According to r2SCAN, a (210) slab of MgNiP in No. 62 (ISPIN = 1) has a work function of 4.2 eV.
At the r2SCAN+U level, Gd₂W₂O₉ in No. 14 (remark: the magnetic order is undecided) shows a largest atomic moment of 6.87 μB, a magnetisation of 0.00 T and a lead of parallel spins over the best other order of -1 meV per magnetic atom.
At the r2SCAN+rVV10 level, Rb2Bi4Se7 in P21/m shows a net magnetic moment of 0.0 μB/atom.
At the HSE06, on the structure from r2SCAN, of the electrons alone, at long wavelengths level, Zn₂InCr₃S₈ in No. 166 shows a birefringence of 0.073 and a refractive index of 2.670.
According to r2SCAN+rVV10, InSbSe in No. 6 has a bulk modulus of 22 GPa.
At the r2SCAN+rVV10 level, Sn₃Te₄ in No. 166 shows a formation energy of -0.3 eV/atom.
According to r2SCAN+rVV10, a (107) slab of Ca₇Bi₃O₂ in No. 139 has a surface energy of 0.7 J/m2.
At the r2SCAN level, MgFe2O4 in Fd-3m shows a bulk modulus of 173 GPa. Measurements on MgFe2O4 (Fd-3m) find a bulk modulus of 182 GPa (inverse spinel, powder).
According to HSEsol, of the electrons alone, at long wavelengths, In3AlP4 in I-42m has a birefringence of 0.009 and a refractive index of 2.936.
According to r2SCAN, Ti₅Tl in No. 65 has a ratio of the second-greatest to the greatest of the three principal plasma energies of 0.68, a share of sunlight that a flat surface absorbs of 41 %, a transmittance of daylight through a film 10 nm thick of 19 %, a plasmonic quality −ε1/ε2 at 350 nm of 0.27, a reflectance at 350 nm of 52 % and a contrast of the reflectance between polarisations at 350 nm of 11 points.
According to HSE06, Ti3GeO8 in P-43m has a computed band gap of 3.9 eV.
According to Boltzmann equation in r2SCAN, with O's mass set to 100, Hf₆ON in No. 148 (temperature: 300, mass of: O, mass: 100.0) (remark: without scattering by electrons; metallic, and in good metals electrons carry most of the heat; the lattice part leaves out scattering by electrons, so may be too high) has a mean lattice thermal conductivity at 300 K by the Boltzmann equation in r2SCAN, with one element's mass changed of 11.25 W/(m K), a lattice thermal conductivity in its best direction at 300 K by the Boltzmann equation in r2SCAN, with one element's mass changed of 12.75 W/(m K), a lattice thermal conductivity in its worst direction at 300 K by the Boltzmann equation in r2SCAN, with one element's mass changed of 10.49 W/(m K), a ratio of the best direction's lattice thermal conductivity to the worst's at 300 K by the Boltzmann equation in r2SCAN, with one element's mass changed of 1.22, a mean lattice thermal conductivity with one isotope of each element at 300 K by the Boltzmann equation in r2SCAN, with one element's mass changed of 11.52 W/(m K) and a lattice thermal conductivity along a at 300 K by the Boltzmann equation in r2SCAN, with one element's mass changed of 10.49 W/(m K).